First-principles data

trigonal Hf3Se4Te2 (space group P3m1, no. 156) by rVV10 (remark: without LO-TO splitting) → highest optical phonon frequency at Γ 206 1/cm
orthorhombic Ni5Zr (space group Cmmm, no. 65), +1.6% [010] uniaxial strain, lateral dimensions fixed by EAM (force field) (remark: without LO-TO splitting) → highest optical phonon frequency at Γ 307 1/cm
tetragonal Sn2ZnLa (space group P4/nmm, no. 129), same cell size and shape as YZnSn2 by DFT (PBEsol) (remark: without LO-TO splitting) → highest optical phonon frequency at Γ 201 1/cm
ScFeGa5 (space group P4/mmm) by PET-OMat-S (machine-learned potential) (remark: without LO-TO splitting) → highest optical phonon frequency at Γ 284 1/cm
trigonal ordered Cd0.625Hg0.375S (space group P3m1, no. 156) by hybrid DFT (HSE06) (remark: without LO-TO splitting) → highest optical phonon frequency at Γ 294 1/cm
tetragonal AgCuY2C (space group P4/mmm, no. 123) by optB88-vdW (remark: without LO-TO splitting) → highest optical phonon frequency at Γ 655 1/cm
NiO (space group P3m1) by DFT (r2SCAN) (remark: without LO-TO splitting) → highest optical phonon frequency at Γ 556 1/cm [lab value: NiO (R-3m): highest zone-centre phonon = 398.6 cm⁻¹ (295 K, infrared reflectivity)]
monoclinic ordered WSi0.5Ge0.5 (space group P2/m, no. 10) by hybrid DFT (HSE06) (remark: without LO-TO splitting) → highest optical phonon frequency at Γ 379 1/cm
monoclinic ZnN6 (space group P21/c, no. 14), under biaxial strain of +1.5% in the (100) plane by CHGNet 0.3.0+D3(BJ) (machine-learned potential) (remark: without LO-TO splitting) → highest optical phonon frequency at Γ 2278 1/cm
hexagonal BiBaRb (space group P63/mmc, no. 194) by MACE-MPA-0 (machine-learned potential) (remark: without LO-TO splitting) → highest optical phonon frequency at Γ 89 1/cm
monoclinic ordered In0.75Ga0.25P0.75As0.25 (space group Pm, no. 6), under biaxial strain of -0.75% in the (001) plane by DFT (r2SCAN) (remark: without LO-TO splitting) → highest optical phonon frequency at Γ 351 1/cm
TiF2Cl2 (space group P2/c), at 4.5 GPa by r2SCAN+D3(BJ) (remark: without LO-TO splitting) → highest optical phonon frequency at Γ 605 1/cm